## LiCu2VSe2S2 [P2]
HSE06 results
mean atomic volume: 23 Å3/atom

## pyrite titania
PBEsol results
remark: without LO-TO splitting
top zone-centre optical mode: 670 cm-1
measured: TiO2 (rutile, P42/mnm): highest zone-centre phonon 826 cm⁻¹ (Raman)

## LaPdSi [P-6m2], +2.4% uniaxial strain along [1-100]
r²SCAN results
minimum optical phonon frequency ω$_{min}$ at the Γ point (imaginary modes negative): 97.22 cm-1

## ordered Ga$_{0.5}$Al$_{0.5}$BN$_2$ [Pm, no. 6]
PET-OMat-S (machine-learned potential) results
minimum optical phonon frequency ω$_{min}$ at the Γ point (imaginary modes negative): 196.4 cm-1

## cubic Mn$_2$NiGa
PBEsol results
remark: doubtful
enthalpy of formation: -0.2 eV/atom

## Mg2Si2PSbAs2 [C2], -3% biaxial strain in the (001) plane
r²SCAN results
mean atomic volume: 23 Å3/atom

## CuAu-I-type MnNi
AM05 results
net spin moment: 0.0 μ_B/atom

## Na2AuCoO4 [Cm]
CHGNet 0.3.0+D3(BJ) (machine-learned potential) results
remark: doubtful: it relaxed to a cell whose proportions differ from the given one's by over 8%
Voigt–Reuss–Hill shear modulus: 12.88 GPa
Hill-averaged Young's modulus: 35.19 GPa
ν$_{VRH}$: 0.366
polycrystalline longitudinal elastic wave velocity v$_l$: 3.278 km s⁻¹
transverse wave speed c$_T$ in a polycrystalline solid: 1.506 km s⁻¹
Debye temperature (elastic): 212.8 K

## TiCoAl5 [P4/mmm]
r²SCAN results
minimum optical phonon frequency ω$_{min}$ at the Γ point (imaginary modes negative): 200.7 cm-1

## PtAgCu$_3$ [R3m, no. 160], cell parameters taken from NiAgCu$_3$
r²SCAN results
remark: without LO-TO splitting
top zone-centre optical mode: 295 cm-1

## ordered In$_{0.5}$Al$_{0.5}$S [C2/c, no. 15]
PBEsol results
mean atomic volume: 23 Å3/atom

## NaMg$_4$Sb$_3$ [P4/mmm, no. 123], at 2 gigapascals
GW (G₀W₀@HSE06) results
calculated bandgap: 0.7 eV

## SnPtO$_4$ [I4$_1$md, no. 109]
SevenNet-l3i5 (machine-learned potential) results
Voigt–Reuss–Hill shear modulus: 64.59 GPa
Hill-averaged Young's modulus: 175.2 GPa
stiffness matrix element C11: 387.7 GPa
stiffness matrix element C12: 30.21 GPa
stiffness matrix element C13: 157.6 GPa
stiffness matrix element C33: 383.9 GPa

## Sc$_2$HfP$_2$ [Immm, no. 71]
HSE06 results
mean atomic volume: 20 Å3/atom

## LiNbRhTl [F$\bar{4}$3m, no. 216]
PBEsol results
remark: without LO-TO splitting
top zone-centre optical mode: 396 cm-1

## AgHg$_2$BSe$_4$ [I$\bar{4}$, no. 82], under biaxial strain of +1.6% in the (001) plane, other dimensions fixed
HSE06 results
calculated smallest direct gap: 0.560 eV
strain energy: 4.812 meV per atom
half-trace of the in-plane stress tensor (compression negative): 1.956 GPa

## Ti$_3$Cu [P4/mmm, no. 123]
PBEsol results
enthalpy of formation: -0.1 eV/atom

## CuBC4N4 [P-43m], +1.2% biaxial strain in the (111) plane
r²SCAN results
minimum optical phonon frequency ω$_{min}$ at the Γ point (imaginary modes negative): 85.54 cm-1
mean clamped-ion dielectric constant: 3.107
static refractive index n(0) averaged over directions: 1.763
birefringence n$_∥$ − n$_⊥$ relative to the optic axis: -0.017

## AgSn2 [Fm-3m], +1.6% biaxial strain in the (111) plane, other dimensions held
vdW-DF results
remark: doubtful
electronic DOS in a window of about ±0.2 eV centered on the Fermi energy: 0.650 states/eV per atom
Fermi-surface average of v$_F$: 9.129 10⁵ m/s

## La3Ga2 [I4/mmm], on the lattice of La3Cd2
PBEsol results
electronic DOS in a window of about ±0.2 eV centered on the Fermi energy: 1.288 states/eV per atom

## TaCo [Cmcm]
r²SCAN results
enthalpy of formation: -0.1 eV/atom

## A15 Nb$_3$Au, -1.5% isotropic strain within the (111) plane
LDA results
electronic DOS in a window of about ±0.2 eV centered on the Fermi energy: 1.331 states/eV per atom
strain energy: 5.251 meV per atom
half-trace of the in-plane stress tensor (compression negative): -3.461 GPa

## YHfP$_2$ [R$\bar{3}$m, no. 166]
PBEsol results
ρ$_{0λ}$ averaged over transport directions: 13.89 10⁻¹⁶ Ω m²
ρλ figure of merit for basal-plane transport: 13.80 10⁻¹⁶ Ω m²
product of resistivity and electron mean free path along the c direction: 14.08 10⁻¹⁶ Ω m²
ν$_{VRH}$: 0.239
polycrystalline longitudinal elastic wave velocity v$_l$: 5.623 km s⁻¹
transverse wave speed c$_T$ in a polycrystalline solid: 3.292 km s⁻¹

## Ti$_2$CAs [P6$_3$/mmc, no. 194]
LDA results
enthalpy of formation: -1.0 eV/atom

## Ba$_2$FeCd [R3m, no. 160]
r²SCAN results
enthalpy of formation: 0.2 eV/atom

## Ni$_5$Al [Cmmm, no. 65], uniaxial strain ∥ [001]: -3%
LDA results
net spin moment: 0.2 μ_B/atom

## ordered KI$_{0.25}$Cl$_{0.25}$Br$_{0.5}$ [I$\bar{4}$, no. 82]
PBEsol results
static k value: 4

## TaAlF6 [Fm-3m]
PBEsol results
calculated smallest direct gap: 2.401 eV

## Ca$_2$ZnAl$_3$ [R$\bar{3}$m, no. 166]
MACE-MPA-0 (machine-learned potential) results
enthalpy of formation: -0.3 eV/atom

## RhCo7 [Fm-3m]
r²SCAN results
net spin moment: 1.8 μ_B/atom

## ordered Cd$_{0.25}$Hg$_{0.75}$S$_{0.75}$Se$_{0.25}$ [R3m, no. 160]
PBEsol results
bulk modulus B$_0$: 58 GPa

## ordered PbS$_{0.2}$Se$_{0.8}$ [I4/mmm, no. 139]
MACE-MPA-0 (machine-learned potential) results
mean atomic volume: 30 Å3/atom